With optB88-vdW, we obtain for Hf3Co2Cu2Au in Ama2, orthorhombic a density of states N(E) averaged over approximately E_F ± 0.4 eV of 0.690 states/eV per atom.
With vdW-DF-cx, we obtain for Cu3Ru3NbIr in P3m1, trigonal a density of states N(E) averaged over approximately E_F ± 0.4 eV of 0.770 states/eV per atom.
Calculations on SnPb3Se4 in C2/m, monoclinic with rVV10 yield a cell volume per atom of 32.0 Å3/atom.
With r²SCAN+SOC, we obtain for the (100) surface of OsSbTe in P21/c (12.1 Å film) (remark: doubtful: it includes the strain energy of another functional's geometry) a specific surface energy of 1.09 J m⁻².
Calculations on a sheet of ordered ReSe0.5Te1.5 in P-1, triclinic (2-layer) with rVV10 yield a cleaving energy of 0.44 J m⁻².
Calculations on Ga2AlAs3 (010) in Cc, monoclinic (3.5 Å thin film) with r2SCAN yield an electron affinity χ of 3.25 eV.
Calculations on FeCoNi4 in Pmm2, orthorhombic with PBEsol yield a density of states N(E) averaged over approximately E_F ± 0.4 eV of 1.124 states/eV per atom, a spin polarization P close to the Fermi level of -55.50 % and a largest on-site spin moment of 2.643 μ_B.
With HSE06, we obtain for MgPbSe2 in C2/m, monoclinic a minimum distance between any two atoms of 2.697 Å.
Calculations on HfCu4Zn4 in I4/mmm, tetragonal with HSE06 (remark: doubtful: it includes the strain energy of another functional's geometry) yield a heat of formation of -0.05 eV/atom.
Calculations on the (101) face of bismuth niobate (BiNbO4) in I41/a, tetragonal (9.6 Å thin film) with vdW-DF3-opt2 yield an ionization energy of 6.23 eV.
Calculations on a sheet of Hf2ZrTiSe8 in C2/m, monoclinic (2-layer) with r²SCAN+D3(BJ) yield a calculated bandgap of 0.48 eV.
Calculations on Sc at the Ca position (ScCa) in CaTiNbIr2 in I-4m2, tetragonal (1 out of 5) with HSE12s yield a density of states N(E) averaged over approximately E_F ± 0.4 eV of 0.511 states/eV per atom.
With r2SCAN, we obtain for HgZn2S3 (11-20) in R3m, rhombohedral (3.9 Å thin film) an ionization energy of 6.24 eV.
With PBEsol, we obtain for Nb at the Ti position (NbTi) in TiW7 in P-4m2, tetragonal (1 out of 4) a ΔE_sub of 0.19 eV.
Calculations on the (100) surface of Rb2CuAuCl2Br4 in I4/mmm (11.1 Å film) with r2SCAN yield a specific surface energy of 0.15 J m⁻².
With PBEsol, we obtain for neutral antisite Al on the Ga sublattice (AlGa) (site 2 of 3) in Cu4Ga3AlO8 in P2/m, monoclinic (32-atom cell, chemical potentials of the pure elements) an energy of formation of -2.86 eV.
With GW (G0W0@r²SCAN), we obtain for AlBN2 (11-20) in R3m, rhombohedral (4.3 Å thin film) a calculated bandgap of 3.38 eV.
With PBEsol, we obtain for Cs2Sb in Pnma, orthorhombic a cell volume per atom of 46.5 Å3/atom. Measurements on Cs2Sb (Pnma) find a volume of 46.27 Å³/atom (diffraction).
With PET-OMat-S (machine-learned potential), we obtain for Sc at the Ta position (ScTa) in Ba2LaTaO6 in R-3, rhombohedral (1 out of 4) a ΔE_sub of 3.85 eV.
Calculations on a neutral vacancy on the Cl sublattice (VCl) (4-fold site) in strontium oxychloride (Sr4OCl6) in P63mc, hexagonal (simulation box of 44 atoms) with r2SCAN yield a net spin magnetic moment per cell of 1 μ_B and a largest on-site spin moment of 0.025 μ_B.
With optPBE-vdW, we obtain for the (110) surface of ScNbP in Pnma (9.4 Å film) a density of states N(E) averaged over approximately E_F ± 0.2 eV of 0.676 states/eV per atom.
With PBEsol+DMFT, we obtain for distrontium cuprate (Sr2CuO3) in Immm, orthorhombic a long-time d-shell moment in the paramagnet (maximum over sites) of 0.136 μ_B and an instantaneous d-shell moment (maximum over sites) of 0.759 μ_B.
Calculations on the (11-20) surface of Sc2HfIr2 in P-3m1 (8.9 Å film) with vdW-DF3-opt2 (remark: doubtful: it includes the strain energy of another functional's geometry) yield a specific surface energy of 1.86 J m⁻².
Calculations on Ge substituting for P (site 3 of 3) in Ga8P7As in Fmm2 (1 in 14) with SevenNet-0 (machine-learned potential) yield a ΔE_sub of 0.87 eV.